Calculated properties

Ba2Fe4AsP3 in Amm2 by r2SCAN → crystallographic density Dx 5.56 g/cm^3, signed distance to the hull of all other phases (positive above) 4 meV per atom, atomisation energy per atom 4.35 eV/atom, total density of states (TDOS) at EF 0.11 per eV per atom
NaSmTe2 in Fd-3m by PBE → formation energy per atom -1.33 eV/atom
cubic La2CoMnO6 by PBE → net magnetization 0.60 μB per atom; vs expt.: La2CoMnO6 (P21/c): saturation moment per atom = 0.568 μB (powder, 5 K, vibrating-sample magnetometry at 5 T)
KVO3 in Pbcm by r2SCAN → net magnetization 0.00 μB per atom